{"formula": "spinel GeFe2O4", "xc": "r2SCAN", "cell volume per atom [Å³ per atom]": 11, "lab value": "volume = 10.63 Å³/atom (diffraction)"}